{"compound": "TiNiAl₂", "space_group": "#225", "system": "under 4.5 GPa", "method": "DFT (PBE)", "density of states within about 0.2 eV of the Fermi energy [states/eV per atom]": 1.032, "Fermi velocity averaged over the Fermi surface [10⁵ m/s]": 2.085}
{"compound": "PtFe", "space_group": "#221", "method": "DFT-LDA", "remark": "not the ground state", "density of states within about 0.2 eV of the Fermi energy [states/eV per atom]": 1.472, "Fermi velocity averaged over the Fermi surface [10⁵ m/s]": 2.999, "spin polarization P close to the Fermi level [%]": -82.27, "maximum site-projected spin moment [μ_B]": 2.891, "measured": "PtFe (P4/mmm): ordered moment 2.8 μB (for Fe)"}
{"compound": "L12 Pt3Zn", "space_group": "Pm-3m", "system": "on the lattice of Pt3Ag", "method": "rVV10", "density of states within about 0.2 eV of the Fermi energy [states/eV per atom]": 1.082}
{"compound": "PbIrPAs", "space_group": "#156", "system": "(0001) plane strained biaxially by +2%", "method": "DFT (PBEsol)", "density of states within about 0.2 eV of the Fermi energy [states/eV per atom]": 0.473, "Fermi velocity averaged over the Fermi surface [10⁵ m/s]": 5.840, "strain energy [meV atom⁻¹]": 8.675, "half-trace of the in-plane stress tensor (compression negative) [GPa]": 2.749}
{"compound": "Li₂CuTi", "space_group": "#123", "system": "under 16 GPa", "method": "DFT-LDA", "remark": "doubtful", "density of states within about 0.2 eV of the Fermi energy [states/eV per atom]": 1.174, "Fermi velocity averaged over the Fermi surface [10⁵ m/s]": 2.508, "maximum site-projected spin moment [μ_B]": 0.000}
{"compound": "BaMn₂As₂ (barium manganese arsenide)", "space_group": "#139", "system": "under 20 GPa", "method": "DFT (PBEsol)", "density of states within about 0.2 eV of the Fermi energy [states/eV per atom]": 0.633, "spin polarization P close to the Fermi level [%]": -6.67, "maximum site-projected spin moment [μ_B]": 1.589, "measured": "BaMn2As2 (tetragonal ThCr2Si2-type, I4/mmm) at ambient pressure: ordered moment 3.88 μB (for Mn, 10 K, neutron powder diffraction)"}
{"compound": "PbGe₇", "space_group": "#25", "method": "GFN1-xTB (tight binding)", "density of states within about 0.2 eV of the Fermi energy [states/eV per atom]": 0.051, "polycrystalline shear modulus in the Voigt-Reuss-Hill approximation [GPa]": 27.69, "Hill-averaged Young's modulus [GPa]": 72.58, "Poisson's ratio (Voigt–Reuss–Hill average)": 0.310, "isotropic aggregate VP [km s⁻¹]": 4.209, "vt (polycrystal) [km s⁻¹]": 2.207}
{"compound": "AuGaSTe", "space_group": "R3m", "system": "at 0.5 GPa", "method": "PBE+D3(BJ)", "density of states within about 0.2 eV of the Fermi energy [states/eV per atom]": 0.117}
{"compound": "Hf₂ZrNb₂N₅", "space_group": "#107", "system": "(100) plane strained biaxially by -0.8%", "method": "DFT (PBE)", "density of states within about 0.2 eV of the Fermi energy [states/eV per atom]": 0.351, "half-trace of the in-plane stress tensor (compression negative) [GPa]": -4.429}
{"compound": "LuIn₂Ga", "space_group": "#123", "system": "+1.6% uniaxial deformation along [100]", "method": "RPBE", "density of states within about 0.2 eV of the Fermi energy [states/eV per atom]": 0.399, "Fermi velocity averaged over the Fermi surface [10⁵ m/s]": 7.742, "uniaxial tensile stress (negative in compression) [GPa]": 1.260}
{"compound": "Zr₂Rh₄AlSb", "space_group": "#166", "method": "DFT (PBEsol)", "density of states within about 0.2 eV of the Fermi energy [states/eV per atom]": 0.417}
{"compound": "Hf₃Zr₂O₄N", "space_group": "#160", "method": "DFT (PBEsol)", "density of states within about 0.2 eV of the Fermi energy [states/eV per atom]": 0.423}
{"compound": "VBiAl₂O₆", "space_group": "#146", "method": "DFT-LDA", "density of states within about 0.2 eV of the Fermi energy [states/eV per atom]": 0.506, "spin polarization P close to the Fermi level [%]": 100, "maximum site-projected spin moment [μ_B]": 2.053}
{"compound": "PtNiSi₂", "space_group": "#31", "system": "+0.75% uniaxial deformation along [010]", "method": "DFT (PBE)", "density of states within about 0.2 eV of the Fermi energy [states/eV per atom]": 0.300, "strain energy [meV atom⁻¹]": 0.354, "uniaxial tensile stress (negative in compression) [GPa]": 1.168}
{"compound": "Ag3Zn3Pb2", "space_group": "Pmm2", "method": "DFT (PBE)", "density of states within about 0.2 eV of the Fermi energy [states/eV per atom]": 0.343}
{"compound": "ZrNbN₂", "space_group": "#123", "system": "(001) plane strained biaxially by -0.5%", "method": "DFT (PBE)", "density of states within about 0.2 eV of the Fermi energy [states/eV per atom]": 0.447, "strain energy [meV atom⁻¹]": 1.190, "half-trace of the in-plane stress tensor (compression negative) [GPa]": -3.270}
{"compound": "Cu2SnMoS6", "space_group": "R3", "method": "DFT (r2SCAN)", "density of states within about 0.2 eV of the Fermi energy [states/eV per atom]": 0.284}
{"compound": "Al3In", "space_group": "I4/mmm", "system": "-2% biaxial strain in the (001) plane", "method": "DFT (PBEsol)", "density of states within about 0.2 eV of the Fermi energy [states/eV per atom]": 0.431}
{"compound": "AgIn", "space_group": "#99", "system": "P4mm before relaxation", "method": "SCAN", "remark": "doubtful", "density of states within about 0.2 eV of the Fermi energy [states/eV per atom]": 0.338}
{"compound": "BiTaO₂Se₂", "system": "two-dimensional structure", "method": "DFT (PBE)", "density of states within about 0.2 eV of the Fermi energy [states/eV per atom]": 0.236}
{"compound": "ZrWS₄", "space_group": "#187", "system": "(0001) plane strained biaxially by +1%", "method": "PBE+D3(BJ)", "remark": "doubtful: the average over energy may be far from the value at the Fermi level itself, and can even change the other way", "density of states within about 0.2 eV of the Fermi energy [states/eV per atom]": 0.200}
{"compound": "Si7C", "space_group": "P-43m", "system": "+1.6% biaxial strain in the (111) plane, other dimensions held", "method": "PW91", "density of states within about 0.2 eV of the Fermi energy [states/eV per atom]": 0.048}
{"compound": "hexagonal close-packed palladium", "system": "(101̄0) in-plane biaxial strain of +2%, no out-of-plane cell relaxation", "method": "rev-vdW-DF2", "density of states within about 0.2 eV of the Fermi energy [states/eV per atom]": 2.452, "strain energy [meV atom⁻¹]": 14.22, "half-trace of the in-plane stress tensor (compression negative) [GPa]": 6.919}
{"compound": "Fe4Co3Pd", "space_group": "Im-3m", "system": "+1.5% uniaxial strain along [111]", "method": "DFT-LDA", "density of states within about 0.2 eV of the Fermi energy [states/eV per atom]": 1.205, "spin polarization P close to the Fermi level [%]": -75.16, "maximum site-projected spin moment [μ_B]": 2.630, "strain energy [meV atom⁻¹]": 2.408, "uniaxial tensile stress (negative in compression) [GPa]": 4.798}